DFT results

GGA-PBEsol gives K6CSe [No. 187] a lattice constant a of 5.676 Å, a lattice constant c of 9.890 Å, a density of 1.959 g/cm³ and a mean distance to the nearest neighbour of 3.139 Å. GGA-PBE gives CaF2-type NiSi2 a density of states within about 0.2 eV of the Fermi level of 0.304 states/eV per atom and a mean Fermi velocity of 6.851 10⁵ m/s. GGA-PBEsol gives Cu6ZnGe (copper zinc germanide) [No. 187] (+1% uniaxial strain along [0001]) a mean transverse strain of -0.254 %. PBE+U predicts that GdHf2Al2 [P42/mnm] has a volume of 22 Å³/atom. r²SCAN predicts that ScInN2 (scandium indium nitride) [No. 166] has a lowest optical phonon at the zone centre (negative if imaginary) of 137.6 cm⁻¹, a mean electronic relative permittivity of 8.130, a long-wavelength refractive index (mean over directions) of 2.851 and a birefringence (extraordinary less ordinary index) of -0.073. In experiments on unstrained Cs2S3 (Cmc21), the volume is 34.21 Å³/atom (diffraction). DFT-LDA predicts that Cs2S3 [Cmc21] (+2% biaxial strain in the (010) plane) has a volume of 31 Å³/atom. r²SCAN gives the Ni-Pt-Ag-Ru compound NiPtAg2Ru4 [No. 123] (on the lattice of NiPtAg2Cu4) a density of states within about 0.4 eV of the Fermi level of 1.182 states/eV per atom. GGA-PBE gives ScGaAl2N4 (scandium gallium aluminum nitride) [No. 99] (-3% uniaxial strain along [100]) a lattice constant c of 8.545 Å, a density of 4.910 g/cm³, a mean distance to the nearest neighbour of 2.036 Å, a shortest distance from Ga to its first shell of neighbours of 2.063 Å, a longest distance from Ga to its first shell of neighbours of 2.366 Å and a mean transverse strain of 0.610 %. DFT-LDA predicts that MgCd2Zn3Se6 (magnesium cadmium zinc selenide) [No. 157] (+2.4% uniaxial strain along [1-100], other dimensions held) has a mean distance to the nearest neighbour of 2.468 Å, a shortest distance from Cd to its first shell of neighbours of 2.582 Å and a longest distance from Cd to its first shell of neighbours of 2.612 Å. PBE+D4 predicts that CdZnSeS [Pmm2] (-1% biaxial strain in the (001) plane) has an energy relative to the unstrained cell of 0.913 meV/atom and a mean in-plane stress, positive in tension of -0.596 GPa. rev-vdW-DF2 predicts that NbW2ReS8 (niobium tungsten rhenium sulfide) [No. 25] (-2.4% biaxial strain in the (010) plane, other dimensions held) has a calculated band gap of 0.0 eV. PBE0 predicts that Sc3InN4 (scandium indium nitride) [No. 215] has a calculated smallest direct gap of 4.125 eV. GGA-PBEsol gives HfTiS4 (hafnium titanium sulfide) [No. 59] an energy of formation of -1.3 eV/atom. GGA-PBE gives KLaTi2O6 (potassium lanthanum titanium oxide) [No. 25] a volume of 12 Å³/atom. GGA-PBEsol predicts that antiperovskite Cr3PtN (+1.2% biaxial strain in the (111) plane) has a density of states within about 0.2 eV of the Fermi level of 1.353 states/eV per atom, a spin polarisation near the Fermi level of 5.75 %, a largest spin moment on one atom of 0.382 μB, an energy relative to the unstrained cell of 5.010 meV/atom and a mean in-plane stress, positive in tension of 6.154 GPa. MACE-MPA-0 (machine-learned potential) predicts that Ti4Si3Ge [No. 69] (-1.2% uniaxial strain along [001]) has a volume of 15 Å³/atom.